Calculated properties

Formula & Space group & Functional & Result & measured \\
\hline
Na2LiP3O9·4H2O & P-1, triclinic & r2SCAN shifted to the HSE06 gap & long-wavelength index of refraction 1.48; clamped-ion dielectric permittivity ε(∞) 2.20; refractive index n (λ = 589 nm) 1.49; optical birefringence (λ → ∞) 0.029; birefringence at 589 nm 0.030; Abbe number Vd 83 & - \\
hexagonal ZnTiO3 & - & r2SCAN shifted to the HSE06 gap & long-wavelength index of refraction 2.20; clamped-ion dielectric permittivity ε(∞) 4.83; refractive index n (λ = 589 nm) 2.26; optical birefringence (λ → ∞) 0.148; birefringence at 589 nm 0.163; Abbe number Vd 26 & - \\
CsCrP2OS6 & C2 & r2SCAN+rVV10 shifted to the HSE06 gap & long-wavelength index of refraction 2.26; clamped-ion dielectric permittivity ε(∞) 5.12; refractive index n (λ = 589 nm) 2.46; optical birefringence (λ → ∞) 0.245; birefringence at 589 nm 0.500; direct optical absorption onset E_onset at 1 μm⁻¹ 1.36 eV & - \\
BaAgCoF6 & P1, triclinic & r2SCAN+U shifted to the HSE06 gap & long-wavelength index of refraction 1.66; clamped-ion dielectric permittivity ε(∞) 2.76; refractive index n (λ = 589 nm) 1.69; optical birefringence (λ → ∞) 0.068; birefringence at 589 nm 0.080; Abbe number Vd 28 & - \\
Na2MoReO6 & P2_1/c, monoclinic & r2SCAN+U shifted to the HSE06 gap & long-wavelength index of refraction 4.55; clamped-ion dielectric permittivity ε(∞) 20.7; refractive index n (λ = 589 nm) 0.50; optical birefringence (λ → ∞) 0.750; birefringence at 589 nm 0.121; direct optical absorption onset E_onset at 1 μm⁻¹ 0.64 eV & - \\
wurtzite BAs & - & r2SCAN shifted to the HSE06 gap & long-wavelength index of refraction 2.92; clamped-ion dielectric permittivity ε(∞) 8.51; refractive index n (λ = 589 nm) 3.07; optical birefringence (λ → ∞) 0.081; birefringence at 589 nm 0.109; direct optical absorption onset E_onset at 1 μm⁻¹ 3.56 eV & BAs (F-43m): refractive index = 3.29 (at 657 nm, Fabry-Perot interference) \\
Sr2MnTiO6 & P4/mmm, tetragonal & r2SCAN+U shifted to the HSE06 gap & long-wavelength index of refraction 2.36; clamped-ion dielectric permittivity ε(∞) 5.55; refractive index n (λ = 589 nm) 2.51; optical birefringence (λ → ∞) 0.042; birefringence at 589 nm 0.090; direct optical absorption onset E_onset at 1 μm⁻¹ 2.83 eV & - \\
LaPd2H3 & Cc & r2SCAN shifted to the HSE06 gap & long-wavelength index of refraction 3.52; clamped-ion dielectric permittivity ε(∞) 12.4; refractive index n (λ = 589 nm) 3.71; optical birefringence (λ → ∞) 0.357; birefringence at 589 nm 1.839; direct optical absorption onset E_onset at 1 μm⁻¹ 1.54 eV & - \\
CuCrS2 & R3m, rhombohedral & r2SCAN shifted to the HSE06 gap & long-wavelength index of refraction 3.13; clamped-ion dielectric permittivity ε(∞) 9.77; refractive index n (λ = 589 nm) 3.85; optical birefringence (λ → ∞) 0.165; birefringence at 589 nm 0.412; direct optical absorption onset E_onset at 1 μm⁻¹ 2.21 eV & - \\
KPrCr2O8 & P-3m1 & r2SCAN shifted to the HSE06 gap & long-wavelength index of refraction 1.89; clamped-ion dielectric permittivity ε(∞) 3.56; refractive index n (λ = 589 nm) 1.96; optical birefringence (λ → ∞) 0.046; birefringence at 589 nm 0.042; Abbe number Vd 16 & - \\
KC2N3 & P2_1/c, monoclinic & r2SCAN shifted to the HSE06 gap & long-wavelength index of refraction 1.75; clamped-ion dielectric permittivity ε(∞) 3.06; refractive index n (λ = 589 nm) 1.80; optical birefringence (λ → ∞) 0.546; birefringence at 589 nm 0.611; Abbe number Vd 22 & - \\
Na4BaSi2Se6 & C2, monoclinic & r2SCAN+rVV10 shifted to the HSE06 gap & long-wavelength index of refraction 2.19; clamped-ion dielectric permittivity ε(∞) 4.80; refractive index n (λ = 589 nm) 2.30; optical birefringence (λ → ∞) 0.111; birefringence at 589 nm 0.124; Abbe number Vd 15 & - \\